Calculated properties

- ordered NiGe0.5Si0.5 (P21/m, #11): DFT-PBE lattice parameter a 5.291 Å, unit-cell parameter b 3.405 Å, lattice parameter c 5.764 Å, crystal density 6.976 g cm⁻³, mean NN distance 2.316 Å, lattice parameter β (conventional cell) 90.06 degrees
- pyrite-type OsS2 (Pa-3), Cl substituting for S, 1 in 32: DFT (r2SCAN) lattice parameter a 5.647 Å, mean distance between the dopant and its 4 nearest neighbours 2.449 Å, per-atom volume change ΔV/V_0 0.446 %
- beta-molybdenum(IV) telluride: PBE+D3(BJ) lattice parameter a 6.335 Å, unit-cell parameter b 3.473 Å, lattice parameter c 13.24 Å, crystal density 8.021 g cm⁻³, mean NN distance 2.729 Å, lattice parameter β (conventional cell) 93.72 degrees; vs lab value: a = 6.32, b = 3.469, c = 13.86 Å (1T' monoclinic, single crystal, 300 K, single-crystal X-ray diffraction, on the paper's own axes), density 7.67 g/cm³ (β, monoclinic)
- 1T-niobium(IV) selenide (P-3m1, #164): PBE+D3(BJ) lattice parameter a 3.425 Å, lattice parameter c 6.100 Å, crystal density 6.722 g cm⁻³, mean NN distance 2.596 Å, average interlayer spacing 6.100 Å; vs lab value: a = 3.53, c = 6.29 Å (CdI2 type, listed with 1050 C); NbSe2 (P63/mmc): density 6.3 g/cm³
- Zr3CN2 (P-3m1, #164): DFT-PBEsol lattice parameter a 3.254 Å, lattice parameter c 7.941 Å, crystal density 7.153 g cm⁻³, mean NN distance 2.283 Å, minimum interatomic distance 2.274 Å
- CO2 (P3121), B substituting for C, 1 in 18: DFT (r2SCAN) lattice parameter a 4.045 Å, lattice parameter c 4.588 Å, mean distance between the dopant and its 4 nearest neighbours 1.454 Å, per-atom volume change ΔV/V_0 1.160 %
- Si3C (P3m1, #156), B_C, 1 out of 9: DFT-PBEsol lattice parameter a 3.380 Å, lattice parameter c 5.917 Å, mean distance between the dopant and its 4 nearest neighbours 2.045 Å, per-atom volume change ΔV/V_0 0.956 %
- GaScO3 (R32, #155): DFT-PBEsol lattice parameter a 5.154 Å, lattice parameter c 13.93 Å
- C15 Au2Bi, Cd_Au, doped with 25% cadmium: DFT (r2SCAN) (remark: doubtful) lattice parameter a 8.121 Å, mean distance between the dopant and its 6 nearest neighbours 2.897 Å, per-atom volume change ΔV/V_0 3.391 %
- IrPt3Si4 (Pm), Ga substituting for Si (site 1 of 4), 6.25% Ga: DFT (r2SCAN) lattice parameter a 5.504 Å, unit-cell parameter b 3.592 Å, lattice parameter c 6.021 Å, mean distance between the dopant and its 8 nearest neighbours 2.632 Å, per-atom volume change ΔV/V_0 0.339 %
- Mg2ZnO3 (P21/m, #11): DFT (r2SCAN) lattice parameter a 5.167 Å, unit-cell parameter b 2.989 Å, lattice parameter c 7.313 Å
- ordered In0.4Ga0.2Al0.4Sb (Imm2, #44): DFT (r2SCAN) lattice parameter a 4.469 Å, unit-cell parameter b 22.38 Å, lattice parameter c 6.305 Å
- ordered W0.5Mo0.5S2, two-dimensional structure: DFT-PBEsol lattice parameter a 3.144 Å, unit-cell parameter b 5.445 Å, z_max − z_min of the atomic positions 3.127 Å
- ThMn12-type Be12Ti: DFT (r2SCAN) lattice parameter a 7.317 Å, lattice parameter c 4.163 Å; vs lab value: a = 7.35, c = 4.19 Å (powder diffraction)
- Ge7Si5 (P1, #1): DFT-PBEsol lattice parameter a 5.562 Å, unit-cell parameter b 6.817 Å, lattice parameter c 7.865 Å
- Th2N2Se (I4/mmm), P substituting for Se, 1 in 5: DFT-PBEsol lattice parameter a 3.970 Å, lattice parameter c 12.44 Å, mean distance between the dopant and its 22 nearest neighbours 3.694 Å, per-atom volume change ΔV/V_0 -1.003 %
- Cd3SnS4 (Cmmm, #65), As_S (next to 4 Cd and 2 Sn), doped with 6.25% arsenic: DFT-PBEsol lattice parameter a 7.724 Å, unit-cell parameter b 10.94 Å, lattice parameter c 3.881 Å, mean distance between the dopant and its 6 nearest neighbours 2.733 Å, per-atom volume change ΔV/V_0 -0.019 %
- Ge5Si (P-3m1, #164), In_Ge (site 3 of 5), doped with 3.33% indium: DFT (r2SCAN) lattice parameter a 3.971 Å, lattice parameter c 19.80 Å, mean distance between the dopant and its 4 nearest neighbours 2.579 Å, per-atom volume change ΔV/V_0 1.187 %
- MgZnGeO4 (I212121): DFT-PBE lattice parameter a 6.784 Å, unit-cell parameter b 7.136 Å, lattice parameter c 7.271 Å
- ordered Sn0.5Ge0.5 (P63mc, #186), Sb_Ge, 1 out of 18: DFT (r2SCAN) lattice parameter a 4.346 Å, lattice parameter c 7.149 Å, mean distance between the dopant and its 4 nearest neighbours 2.850 Å, per-atom volume change ΔV/V_0 1.672 %
- ZnSnPAs (R3m, #160): DFT-PBE lattice parameter a 4.138 Å, lattice parameter c 20.07 Å
- PbSn4Se5 (I4/mmm, #139): DFT-PBEsol lattice parameter a 4.226 Å, lattice parameter c 29.90 Å, crystal density 6.696 g cm⁻³, mean NN distance 2.964 Å, minimum interatomic distance 2.949 Å
- YGa4AlN6 (P3m1, #156): DFT-PBE lattice parameter a 3.284 Å, lattice parameter c 16.15 Å
- CuAlSnO4 (Imma, #74): DFT-PBE lattice parameter a 5.842 Å, unit-cell parameter b 6.353 Å, lattice parameter c 8.660 Å